Computed values

Rh5Cd (P4/mmm, No. 123) | r2SCAN | volume: 15 A^3/atom
Sc2GeSb (R-3m, No. 166), lattice parameters set to Sc2SnSb values | HSE06 | lowest q = 0 optical phonon frequency ν_opt (minus sign if imaginary): 103.8 cm⁻¹
Ba3Lu4O9 (R32) | SCAN0 | calculated bandgap: 5.7 eV; vs lab value: Ba3Lu4O9 (R3): band gap = 5.64 eV (powder, diffuse reflectance)
In4GaP3As2 (Imm2) | evGW@r2SCAN | calculated bandgap: 1.0 eV
Sr2In2Si2PN5 (P1, No. 1) | MACE-MPA-0+D3(BJ) (machine-learned potential) | volume: 16 A^3/atom
Y6Zn4AlGa (C2/m, No. 12) | PBEsol | E_f: -0.4 eV/atom
W2Al2S5O3 (Imm2, No. 44) | HSE06 | volume: 16 A^3/atom
AtBr3 (Cmc21), on the lattice of AtCl3 | rev-vdW-DF2 | lowest q = 0 optical phonon frequency ν_opt (minus sign if imaginary): 22.92 cm⁻¹